crystal  space group  system  method  result  measured
Li2SrSiO4  P3121  at a pressure of 5 GPa  PBEsol  lattice constant a 4.927 Å; c 12.26 Å; calculated density 3.743 g cm⁻³; average distance from each atom to its closest neighbor 1.812 Å; shortest Li–X distance (X in the first shell) 1.889 Å; distance from lithium to the furthest atom in its first coordination sphere 1.969 Å  Li2SrSiO4 (P3121) at ambient pressure: a = 5.023, c = 12.457 Å
dysprosium manganese carbide (DyMn2C2)  Fddd  -  PBE  lattice constant a 6.191 Å; b-axis length 8.348 Å; c 8.908 Å  -
Mg4Nd6Co12Pd intermetallic  Im-3m  -  PBE  lattice constant a 9.352 Å  -
FeNi intermetallic  Pm-3m  -  PBE  lattice constant a 2.851 Å; calculated density 8.206 g cm⁻³; average distance from each atom to its closest neighbor 2.469 Å  FeNi (tetrataenite, P4/mmm): density 8.275 g/cm³ (calculated from cell)
zirconium molybdenum silicide (ZrMoSi4)  P2  (010) plane strained biaxially by +1.6%  r2SCAN  lattice constant a 4.893 Å; b-axis length 6.585 Å; c 8.515 Å; calculated density 5.439 g cm⁻³; average distance from each atom to its closest neighbor 2.566 Å; shortest Zr–X distance (X in the first shell) 2.638 Å  -
rubidium carbide (RbC8)  P6/mmm  -  PBEsol  lattice constant a 4.959 Å; c 5.566 Å; calculated density 2.544 g cm⁻³; average distance from each atom to its closest neighbor 1.620 Å; shortest Rb–X distance (X in the first shell) 3.130 Å; distance from rubidium to the furthest atom in its first coordination sphere 3.130 Å  -
Lu4PdGe8  Pmm2  at 2.5 GPa  PBEsol  lattice constant a 3.863 Å; b-axis length 3.935 Å; c 15.85 Å; calculated density 9.560 g cm⁻³; average distance from each atom to its closest neighbor 2.651 Å; shortest Pd–X distance (X in the first shell) 2.387 Å  -
palladium sulfide (PdS2)  Pbca  -  PBE+D3(BJ)  lattice constant a 5.510 Å; b-axis length 5.576 Å; c 7.119 Å; calculated density 5.178 g cm⁻³; average distance from each atom to its closest neighbor 2.164 Å; shortest Pd–X distance (X in the first shell) 2.335 Å  a = 5.46, b = 5.541, c = 7.531 Å (diffraction, on the paper's own axes), density 4.91 g/cm³
SrPbGe2O6  P4/mmm  -  PBEsol  lattice constant a 5.401 Å; c 3.824 Å; calculated density 7.978 g cm⁻³; average distance from each atom to its closest neighbor 2.067 Å; shortest Sr–X distance (X in the first shell) 2.681 Å; distance from strontium to the furthest atom in its first coordination sphere 2.701 Å  -
Ba2Mn2Sb2O  P63/mmc  (0001) plane strained biaxially by +1%  PBEsol  lattice constant a 4.692 Å; c 19.48 Å; calculated density 5.758 g cm⁻³; average distance from each atom to its closest neighbor 2.530 Å; shortest Ba–X distance (X in the first shell) 2.709 Å; distance from barium to the furthest atom in its first coordination sphere 3.507 Å  unstrained Ba2Mn2Sb2O (P63/mmc): a = 4.71, c = 20.04 Å
ScVZn2 intermetallic  P4/mmm  -  PBEsol  lattice constant a 3.227 Å; c 6.035 Å; calculated density 5.990 g cm⁻³; average distance from each atom to its closest neighbor 2.690 Å; shortest V–X distance (X in the first shell) 2.640 Å; distance from vanadium to the furthest atom in its first coordination sphere 2.640 Å  -
indium aluminum nitride (InAl3N4)  P3m1  -  PBEsol  lattice constant a 3.207 Å; c 10.46 Å; calculated density 4.487 g cm⁻³; average distance from each atom to its closest neighbor 1.914 Å; shortest In–X distance (X in the first shell) 2.067 Å; distance from indium to the furthest atom in its first coordination sphere 2.186 Å  -
copper indium aluminum oxide (Cu2InAlO4)  P-3m1  at a pressure of 3 GPa  PBE  lattice constant a 3.079 Å; c 11.64 Å; calculated density 5.781 g cm⁻³; average distance from each atom to its closest neighbor 1.910 Å; shortest O–X distance (X in the first shell) 1.854 Å; distance from oxygen to the furthest atom in its first coordination sphere 1.996 Å  -
PbZnSeTe  Fmmm  at 6 GPa  PBEsol  lattice constant a 7.264 Å; b-axis length 8.980 Å; c 11.00 Å; calculated density 8.869 g cm⁻³; average distance from each atom to its closest neighbor 2.859 Å; shortest Pb–X distance (X in the first shell) 2.829 Å  -
cadmium gallium oxide (CdGa2O4)  R3m  -  PBEsol  lattice constant a 5.958 Å; c 16.30 Å; calculated density 6.279 g cm⁻³; average distance from each atom to its closest neighbor 1.961 Å  CdGa2O4 (spinel, Fd-3m): density 6.62 g/cm³ (X-ray density)
Sc2CuSiN4  P-6m2  -  PBEsol  lattice constant a 3.353 Å; c 9.389 Å; calculated density 4.316 g cm⁻³; average distance from each atom to its closest neighbor 1.941 Å  -